First-principles data

When tetragonal YCuAs2 (yttrium copper arsenide) [I4/mmm, #139] is calculated with r2SCAN, the mean interband ε2 from 800 to 2500 nm is 14. When hexagonal BaPd3Si2 (barium palladium silicide) [P6/mmm, #191] is calculated with r2SCAN, the quadrupole coupling size (Pd) is 37.9 MHz, the highest NQR line (Pd) is 10.9 MHz, the field gradient Vzz (Si) is -1.15 ×10²¹ V/m² and the field gradient's asymmetry (Si) is 0.00. We ran r²SCAN+rVV10 on triclinic C30H14CuF8O4 [P-1, #2] and found that its mean Bader basin volume (Cu) is 12.9 Å³, its mean Bader basin volume (H) is 6.3 Å³, its mean Bader basin volume (C) is 9.7 Å³, its mean Bader basin volume (O) is 14.8 Å³ and its mean Bader basin volume (F) is 15.4 Å³. We ran r2SCAN on rhombohedral Mg2In3CrS8 (magnesium indium chromium sulfide) [R-3m, #166] and found that its electron mass (in the ab plane) is 1.1 m_e and its electron mass (along c) is 5.1 m_e. We ran r2SCAN on tetragonal Ni-Ga compound NiGa2 [I4/mmm, #139] (remark: metallic, and in good metals electrons carry most of the heat) and found that its electronic thermal conductivity by Wiedemann Franz at 300 K is 76 W/(m K), its bulk over shear modulus is 1.95, its longitudinal sound speed is 5.30 km/s, its transverse sound speed is 2.92 km/s, its mean sound speed is 3.26 km/s, its Debye temperature is 395 K and its minimum lattice thermal conductivity is 1.0 W/(m K). We ran r2SCAN on orthorhombic Y-Rh-Bi compound Y6Rh2Bi [Immm, #71] and found that its net spin moment (with spin-orbit coupling) is 0.38 μB per formula unit. We ran r²SCAN with spin–orbit coupling on monoclinic Al1 As2 Na1 O7 [P21/c, #14] and found that its valence spin splitting is 0.00 meV, its valence spin splitting coefficient α is 0.00 eV Å, its conduction spin splitting is 0.00 meV and its conduction spin splitting coefficient α is 0.00 eV Å. When Cs2RbAg3P2 [R-3m] is calculated with r²SCAN+rVV10, the electrons per atom (filled shells, Cs 5p) is 6.0, the band centre from the valence band top (filled shells, Cs 5p) is -8.86 eV, the electrons per atom (filled shells, Rb 4p) is 6.0, the band centre from the valence band top (filled shells, Rb 4p) is -12.39 eV, the electrons per atom (filled shells, Ag 4d) is 9.8 and the band centre from the valence band top (filled shells, Ag 4d) is -3.86 eV. When D019 Ti3In [P63/mmc, #194] is calculated with r2SCAN, the volume is 18 Å³ per atom. When tetragonal AgGa2S4 (silver gallium sulfide) [P-42m, #111] is calculated with r2SCAN, the interband ε2 (3 eV) is 0.27 and the interband ε2 (5 eV) is 4.6. When triclinic Bi2MnInO6 (bismuth manganese indium oxide) [P1, #1] is calculated with r²SCAN+U, the electrons per atom (filled shells, Bi 6s) is 1.7, the band centre from the valence band top (filled shells, Bi 6s) is -8.79 eV, the electrons per atom (filled shells, Bi 6p) is 1.4, the band centre from the valence band top (filled shells, Bi 6p) is -3.90 eV, the electrons per atom (filled shells, Mn 3d) is 4.9 and the band centre from the valence band top (filled shells, Mn 3d) is -3.59 eV. When monoclinic Sr4Bi2O (strontium bismuth oxide) [P21/m, #11] is calculated with r²SCAN+rVV10, the theoretical band gap is 0.5 eV. We ran r2SCAN on TaNbB [Cmcm] and found that its plasma frequency is 5.49 eV, its rms Fermi velocity is 5.62 ×10⁵ m/s, its resistivity times mean free path is 9.58 ×10⁻¹⁶ Ω m², its lowest plasma frequency is 4.09 eV, its highest plasma frequency is 6.43 eV and its resistivity times mean free path along best axis is 7.17 ×10⁻¹⁶ Ω m². We ran r2SCAN on orthorhombic Ba-In-Sn compound BaInSn6 [Amm2, #38] and found that its electrons per atom (filled shells, Ba 5p) is 6.0, its band centre from the Fermi level (filled shells, Ba 5p) is -13.98 eV, its electrons per atom (filled shells, In 5s) is 1.4, its band centre from the Fermi level (filled shells, In 5s) is -4.79 eV, its electrons per atom (filled shells, In 5p) is 1.8 and its band centre from the Fermi level (filled shells, In 5p) is -3.63 eV. When tetragonal Br2 La1 O2 Y1 [P4mm, #99] is calculated with r²SCAN+rVV10, the nearest neighbours (Y–O) is 2.25 Å, the nearest neighbours (La–O) is 2.36 Å, the nearest neighbours (La–Br) is 3.21 Å and the nearest neighbours (Y–Br) is 3.24 Å. We ran r²SCAN+rVV10 on rhombohedral CsDyS2 (cesium dysprosium sulfide) [R-3m, #166] and found that its bulk modulus is 48 GPa. When V4Ir5Al [P4/mmm] is calculated with r2SCAN, the electrons per atom (filled shells, V 3d) is 3.8, the band centre from the Fermi level (filled shells, V 3d) is -2.30 eV, the electrons per atom (filled shells, Ir 5d) is 8.0, the band centre from the Fermi level (filled shells, Ir 5d) is -3.58 eV, the electrons per atom (filled shells, Al 3p) is 2.3 and the band centre from the Fermi level (filled shells, Al 3p) is -5.04 eV. We ran r²SCAN+U on monoclinic As2 O8 Sr1 V1 [C2/m, #12] and found that its distance to the next valence band of its spin is 0.71 eV. We ran r2SCAN on Sc2Ru5B2As [P4/mbm] and found that its states at the Fermi level is 0.54 per eV per atom. We ran r2SCAN on NbNiRhIn [F-43m] and found that its colour CIELAB (L*) is 75, its colour CIELAB (a*) is 4, its colour CIELAB (b*) is -4 and its colour CIELAB (C*) is 6. When Na2ScInS4 [P2/m] is calculated with r2SCAN, the electron density of states mass is 0.68 m_e, the effective density of conduction states at 300 K is 1.4e+19 per cm³, the distance to the next conduction band is 1.06 eV, the hole mass is 1.0 m_e, the hole density of states mass is 3.7 m_e and the effective density of valence states at 300 K is 1.8e+20 per cm³. When La2PdAu3As4 [P-4m2] is calculated with r2SCAN, the unscreened plasma energy of free electrons is 3.49 eV, the least unscreened plasma energy over polarisations is 1.81 eV, the lowest plasmon is 12.72 eV, the sunlight absorbed by an opaque piece is 45 %, the daylight through a 10 nm film is 25 % and the width of hyperbolic range is 0.00 eV. Experiment gives CuC8H16S4I (I4) a volume of 11.01 Å³/atom (150 K, diffraction). We ran r²SCAN+rVV10 on CuC8H16S4I [I4] and found that its volume is 11 Å³ per atom. When monoclinic PuTiO5 (plutonium titanium oxide) [C2/m, #12] is calculated with r²SCAN+U, the volume is 13 Å³ per atom.